MACE-MPA-0 (machine-learned potential) predicts that Li3RuC4 in Immm, #71 (remark: doubtful: it relaxed to a cell whose proportions differ from the given one's by over 8%) has a shear modulus (Hill average) of 28.96 GPa and a Young's modulus (Hill average) of 75.89 GPa.
DFT (PBEsol) predicts that ordered Hf0.75Ti0.25N in C2/m, #12 ((010) in-plane biaxial strain of -0.75%) has a calculated band gap of 0.0 eV.
PBE0@PBE predicts that GaAl2N3 in C222, #21 ((100) in-plane biaxial strain of +1%) has a calculated smallest direct gap of 5.107 eV. In the lab, GaAl2N3 (alloy, P63mc) shows a band gap of 4.87 eV (film, optical transmittance and reflectance).
PBE+U predicts that AgCrS2 in R3m (+1% biaxial strain in the (0001) plane) has a largest spin moment on one atom of 3.306 μB, an energy relative to the unstrained cell of 1.246 meV/atom and a mean in-plane stress, positive in tension of 1.103 GPa. Experimentally, AgCrS2 (R3m) has an ordered moment of 2.66 μB (for Cr, at 1.5 K, by neutron diffraction, on a powder).
HSE06@PBE predicts that tetragonal NaNbO3 in P4/mbm, #127 has a calculated band gap of 3.6 eV. As measured, NaNbO3 (Pbcm) has a band gap of 3.78 eV (295 K, spectroscopic ellipsometry).
MACE-MPA-0 (machine-learned potential) predicts that PbSnO3 in Pm-3m (on the lattice of BaSnO3) has a bulk modulus of 111 GPa.
PBE+D3(BJ) predicts that AlBN2 in P3m1, #156 has a lattice constant a of 2.864 Å, a lattice constant c of 20.46 Å, a density of 2.255 g/cm³ and a mean distance to the nearest neighbour of 1.656 Å.
DFT (PBEsol) gives a 2D sheet of PbTiO3 an electron affinity of 2.0 eV.
DFT (PBEsol) gives AuAgAl4 in Cccm, #66 a volume of 17 Å³/atom.
DFT (r2SCAN) predicts that HfNbCSi in R3m, #160 has a density of states within about 0.2 eV of the Fermi level of 0.721 states/eV per atom and a mean Fermi velocity of 3.365 10⁵ m/s.
DFT (r2SCAN) gives Cu3TeS3Cl in R3m, #160 a volume of 20 Å³/atom. Measurements on it find a volume of 20.25 Å³/atom (diffraction).
SevenNet-0 (machine-learned potential) predicts that ScInSi2O7 in C2, #5 (P = 12 GPa) has a volume of 11 Å³/atom.
DFT (PBEsol) gives LiNbS3 in R3c, #161 (P = 16 GPa) a volume of 16 Å³/atom.
DFT (PBEsol) gives GaAlO3 in R3c, #161 ((0001) in-plane biaxial strain of -1.5%) a lattice constant a of 4.817 Å, a lattice constant c of 13.33 Å, a density of 5.383 g/cm³, a mean distance to the nearest neighbour of 1.869 Å, a shortest distance from O to its first shell of neighbours of 1.861 Å and a longest distance from O to its first shell of neighbours of 2.080 Å.
DFT (PBEsol) gives MgZnGe2O4 in Pm (Pm order with 58% unlike pairs) an energy relative to the Pm order with 50% unlike pairs of -67.88 meV/atom.
GFN1-xTB (tight binding) predicts that zinc-blende GaAs in F-43m, #216 ((001) in-plane biaxial strain of +1.5%) has a volume of 24 Å³/atom. In experiments on unstrained GaAs (F-43m), the volume is 22.59 Å³/atom (diffraction).